{"compound": "cubic VMg2O4", "space_group": "Fd-3m", "system": "Ca_Mg defect, 1/8 substitution", "method": "HSE06", "density of states within about 0.4 eV of the Fermi level [states/eV per atom]": 0.000, "net spin moment of the cell [μB]": 4, "largest spin moment on one atom [μB]": 0.808}
{"compound": "BaSrYTaO6", "space_group": "I-4", "method": "HSE06+BSE", "binding energy of the lowest direct exciton [eV]": 0.712, "energy of the lowest bright exciton [eV]": 4.798, "refractive index at 589 nm with excitons": 2.173}
{"compound": "orthorhombic copper germanium selenide (Cu2GeSe3)", "space_group": "Cmc2_1", "method": "OFR2", "remark": "doubtful: it includes the strain energy of another functional's geometry", "energy of formation [eV/atom]": -0.23, "measured": "Cu2GeSe3 (Cc): formation enthalpy = -170 kJ/mol (at 298 K, by electromotive force measurements)"}
{"compound": "monoclinic In6MnZr3", "space_group": "Pm", "method": "HSE06", "energy of formation [eV/atom]": -0.29}
{"compound": "monoclinic PtHf4S10", "space_group": "C2/m", "system": "two-dimensional (2D) nanosheet, 1 layer thick", "method": "r2SCAN+D3(BJ)", "hole mass (harmonic mean over directions) [m_e]": 0.443}
{"compound": "RbCu2I3", "space_group": "Pnma", "system": "Cs substituting for Rb, 1 in 8", "method": "HSE06", "calculated widest gap near the Fermi level [eV]": 3.488, "calculated gap between filled and empty levels [eV]": 3.488}
{"compound": "sudovikovite (platinum diselenide)", "system": "Pb_Pt defect, 1/9 substitution", "method": "r2SCAN+D3(BJ)", "density of states within about 0.4 eV of the Fermi level [states/eV per atom]": 0.124}
{"compound": "La2PdO2", "space_group": "I4/mmm", "method": "PBEsol", "remark": "without LO-TO splitting", "top optical phonon [cm-1]": 453}
{"compound": "rhombohedral MoFeMn2O6", "space_group": "R3", "system": "Cl_O defect (site 1 of 2), 1/24 substitution", "method": "r2SCAN", "remark": "doubtful", "density of states within about 0.4 eV of the Fermi level [states/eV per atom]": 0.262, "spin polarisation near the Fermi level [%]": -67.90, "largest spin moment on one atom [μB]": 4.154}
{"compound": "tetragonal NiZr4P(101)", "space_group": "P4/mcc", "system": "film thickness 6.1 Å", "method": "r2SCAN", "density of states within about 0.2 eV of the Fermi level [states/eV per atom]": 1.026}
{"compound": "rhombohedral VNb4TaN6", "space_group": "R3", "system": "neutral vanadium antisite on the tantalum site, supercell of 48 atoms", "method": "PBEsol", "density of states within about 0.4 eV of the Fermi level [states/eV per atom]": 0.261}
{"compound": "hexagonal AlGaPd2Mg4", "space_group": "P-6m2", "system": "Au_Pd defect (next to 3 Al and 8 Mg), 1/8 substitution", "method": "vdW-DF3-opt2", "remark": "doubtful: it includes the strain energy of another functional's geometry", "substitution energy [eV]": 0.33}
{"compound": "trigonal In3Pd2PtY3", "space_group": "P31m", "system": "H_i^× defect, supercell of 27 atoms", "method": "HSE06", "density of states within about 0.4 eV of the Fermi level [states/eV per atom]": 0.503}
{"compound": "triclinic CuCd2P2O8(001)", "space_group": "P-1", "system": "film thickness 6.5 Å", "method": "HSE06", "surface energy [J/m2]": 0.33}
{"compound": "hexagonal AlHf4C2Sb", "space_group": "P-6m2", "system": "Bi_Sb defect, 1/4 substitution", "method": "PBEsol", "substitution energy [eV]": 0.69}
{"compound": "tetragonal AlCoIrTi(110)", "space_group": "P4mm", "system": "film thickness 10.6 Å", "method": "HSE03", "work function [eV]": 4.62}
{"compound": "orthorhombic TiZr2GeO8", "space_group": "C222", "system": "Ti_i^× defect, supercell of 48 atoms", "method": "r2SCAN", "largest shift of a host atom [Å]": 0.812}
{"compound": "Ag4CdGe2S7", "space_group": "Cc", "system": "Bi substituting for Ge (site 1 of 2), 1 in 4", "method": "r2SCAN", "substitution energy [eV]": 1.32}
{"compound": "LaScO3", "space_group": "P-6m2", "system": "neutral O vacancy, 45-atom cell", "method": "BEEF-vdW", "remark": "doubtful: the moment doesn't fit the electron count, so bands are partly filled on this k-mesh", "net spin moment of the cell [μB]": 0.998, "largest spin moment on one atom [μB]": 0.087}
{"compound": "monoclinic Co2PtTi", "space_group": "P2_1/m", "method": "BLYP", "density of states within about 0.4 eV of the Fermi level [states/eV per atom]": 1.038, "spin polarisation near the Fermi level [%]": -41.47, "largest spin moment on one atom [μB]": 1.200}
{"compound": "trigonal germanium phosphide (GeP)", "space_group": "P-3m1", "system": "two-dimensional (2D) nanosheet, 3-layer", "method": "LDA", "cleavage energy [J/m2]": 0.51}
{"compound": "Ga2Al3As3Sb2", "space_group": "Imm2", "method": "PET-OMAD-S (machine-learned potential)", "energy of formation [eV/atom]": -0.25}
{"compound": "monoclinic AlZnMg3(110)", "space_group": "C2/m", "system": "film thickness 8.3 Å", "method": "HSE06", "density of states within about 0.2 eV of the Fermi level [states/eV per atom]": 0.402}
{"compound": "monoclinic Al2La8Ge(001)", "space_group": "C2/m", "system": "film thickness 13.4 Å", "method": "r2SCAN", "mean distance to the nearest neighbour [Å]": 3.153, "distance between the film's outermost nuclei [Å]": 12.37, "shortest distance between two atoms [Å]": 3.059}